## ScAu4 [I4/m], +0.8% uniaxial strain along [110]
PET-OMat-S (machine-learned potential) results
cell volume per atom: 18.1 Å^3/atom

## NiAl4Pb [P4/mmm]
HSE06 results
cell volume per atom: 19.2 Å^3/atom

## ZrGa2In [P4/mmm]
PET-MAD-S 1.6 (machine-learned potential) results
cell volume per atom: 18.9 Å^3/atom

## TaRu$_2$Ti intermetallic [Fm$\bar{3}$m]
PBEsol results
cell volume per atom: 14.8 Å^3/atom

## CsSeTeY [R3m]
PBEsol results
cell volume per atom: 34.5 Å^3/atom

## MgCuZn2 [I4/mmm]
BEEF-vdW results
cell volume per atom: 15.5 Å^3/atom

## ZrTaTi$_2$ intermetallic [Fm$\bar{3}$m]
optB88-vdW results
cell volume per atom: 18.4 Å^3/atom

## cobalt zinc silicide (Co$_2$ZnSi) [Cmmm]
PBEsol results
remark: doubtful: it relaxed to a cell whose proportions differ from the given one's by over 8%
cell volume per atom: 10.8 Å^3/atom

## CoAgNi$_4$Ga$_2$ intermetallic [I4/mmm]
r²SCAN+rVV10 results
cell volume per atom: 12.0 Å^3/atom

## LiCd2AlSe4 [I-42m]
r²SCAN results
cell volume per atom: 26.0 Å^3/atom

## PSTi [Immm]
PBEsol results
cell volume per atom: 14.8 Å^3/atom

## scandium tantalum carbide (ScTaC$_2$) [R$\bar{3}$m]
PET-OMat-S (machine-learned potential) results
cell volume per atom: 11.8 Å^3/atom

## hafnium tantalum carbide (Hf$_2$TaC$_2$) [R$\bar{3}$m]
PBEsol results
cell volume per atom: 13.8 Å^3/atom

## IrPt$_3$Rh$_4$ intermetallic [R$\bar{3}$m]
LDA results
cell volume per atom: 13.9 Å^3/atom

## Pt$_2$S$_3$Se$_2$TaTe [Cm]
rVV10 results
cell volume per atom: 22.3 Å^3/atom

## Si2CN4 [Aea2], -1% biaxial strain in the (001) plane
PBEsol results
cell volume per atom: 13.1 Å^3/atom

## ZnTiPt$_6$ intermetallic [P4/mmm]
HSE06 results
cell volume per atom: 14.8 Å^3/atom

## WNi$_4$Cu intermetallic [F$\bar{4}$3m]
MACE-MPA-0 (machine-learned potential) results
cell volume per atom: 11.7 Å^3/atom

## rubidium potassium lithium selenide (RbKLi$_2$Se$_2$) [P4mm], under biaxial strain of +3% in the (110) plane
LDA results
cell volume per atom: 24.6 Å^3/atom

## Hf4PtCu [P4/mmm]
SevenNet-0 (machine-learned potential) results
cell volume per atom: 19.4 Å^3/atom

## cesium sodium zinc oxide (CsNaZnO$_2$) [C2/c]
r²SCAN+D3(BJ)-ATM results
cell volume per atom: 16.3 Å^3/atom

## CuFe$_2$IO$_6$ [R3]
PBEsol results
cell volume per atom: 11.1 Å^3/atom

## Mg$_3$Y$_6$Cu$_2$Ni intermetallic [Cmmm]
r²SCAN results
cell volume per atom: 24.1 Å^3/atom

## SrIn2P2 [R-3m]
PBEsol results
cell volume per atom: 25.7 Å^3/atom
expt.: SrIn2P2 (P63/mmc): volume = 25.86 Å³/atom (90 K, diffraction)

## barium metatantalate [P4/mmm]
HSE06 results
cell volume per atom: 14.0 Å^3/atom

## gold copper antimonide (AuCu$_4$Sb) [F$\bar{4}$3m]
PET-OMat-S (machine-learned potential) results
cell volume per atom: 14.8 Å^3/atom

## AsMgPPb [I2$_1$2$_1$2$_1$]
PBEsol results
cell volume per atom: 27.5 Å^3/atom

## chalcopyrite zinc tin phosphide [I$\bar{4}$2d], uniaxial strain ∥ [001]: +1.6%
PET-OMat-S (machine-learned potential) results
cell volume per atom: 23.3 Å^3/atom

## WRh5 [P-62m]
r²SCAN results
cell volume per atom: 14.0 Å^3/atom

## Cd$_2$SSe$_2$Zn [P3m1]
Stillinger-Weber (force field) results
cell volume per atom: 25.0 Å^3/atom

## yttrium rhodium germanide (Y$_2$RhGe) [Amm2]
r²SCAN results
cell volume per atom: 22.2 Å^3/atom

## TiMoNi [I4mm]
LDA results
cell volume per atom: 13.3 Å^3/atom